Task: estimate the revPBE+D3(BJ) result for GeO4Si in Cmmm (-1% uniaxial strain along [100]).
Answer: energy relative to the unstrained cell 1.357 meV/atom and uniaxial stress, positive in tension -5.066 GPa

Q: What does r²SCAN give for LaO6Pb2Ta in C2/m (+2.4% biaxial strain in the (001) plane)?
A: The hole mass (harmonic mean over directions) is 0.831 m_e and the mean in-plane stress, positive in tension is 2.986 GPa.

Task: estimate the MACE-MPA-0 (machine-learned potential) result for TaSi2 in I4/mmm.
Answer: volume 15 Å³/atom
Measurements on TaSi2 (P6422) find a volume of 14.47 Å³/atom (diffraction).

Task: estimate the r²SCAN result for GeS in Fm-3m (remark: doubtful: it includes the strain energy of another functional's geometry).
Answer: formation energy -0.2 eV/atom
As measured, GeS (Pnma) has a formation enthalpy of -69 kJ/mol (298 K).

Q: What does AM05 give for pyrophanite (MnTiO3) in R-3 (-4.5% biaxial strain in the (0001) plane, other dimensions held)?
A: The net magnetic moment is 0.0 μB/atom.

Q: What does r²SCAN give for Cs2O12SrV4 in P4/mmm (-1.5% uniaxial strain along [001])?
A: The mean transverse strain is 0.388 %.

Task: estimate the PBE result for WC-type NTa.
Answer: lattice constant a 2.950 Å, lattice constant c 2.898 Å, density 14.82 g/cm³ and mean distance to the nearest neighbour 2.236 Å
Experimentally, it has a = 2.936, c = 2.886 Å (WC type). Experimentally, NTa (phase not stated) has a density of 14.4 g/cm³.

Q: What does PBEsol give for HfSi2Ta in Pmmm?
A: The density is 10.68 g/cm³, the mean distance to the nearest neighbour is 2.641 Å, the lattice constant a is 3.689 Å, the lattice constant b is 3.779 Å, the lattice constant c is 4.634 Å and the mean distance from the Hf site to its 12 nearest neighbours is 2.864 Å.

Task: estimate the PBEsol result for GeO6Ti2 in C2 (remark: without LO-TO splitting).
Answer: highest zone-center phonon frequency 953 cm-1

Task: estimate the SevenNet-l3i5 (machine-learned potential) result for O4ScTa in Pc (at 6 GPa).
Answer: volume 11 Å³/atom

Q: What does PBEsol give for NbO4Sb in P-1 (remark: doubtful: it relaxed to a cell whose proportions differ from the given one's by over 8%)?
A: The lowest optical phonon at the zone centre (negative if imaginary) is 51.39 cm⁻¹, the mean electronic relative permittivity is 6.168 and the long-wavelength refractive index (mean over directions) is 2.483.
As measured, NbO4Sb (stibiocolumbite, Pna21) has a refractive index of 2.4588 (at 589 nm, greatest principal value, natural mineral, may contain Ta).

Q: What does r²SCAN give for CoPdSi4 in R-3m?
A: The volume is 14 Å³/atom.

Task: estimate the PBEsol result for SrCaFeNbO6 in F-43m (at 20 GPa).
Answer: density of states within about 0.2 eV of the Fermi level 0.339 states/eV per atom, spin polarisation near the Fermi level -99.99 % and largest spin moment on one atom 0.914 μB

Task: estimate the PBE result for O2TeY2 in I4/mmm.
Answer: volume 19 Å³/atom

Q: What does PET-OMAD-S (machine-learned potential) give for Ge3N8Si3 in R3?
A: The bulk modulus is 223 GPa.

Q: What does GLLB-SC give for Ge2N2O in Imm2 (+3% uniaxial strain along [010], other dimensions held)?
A: The hole mass (harmonic mean over directions) is 1.487 m_e.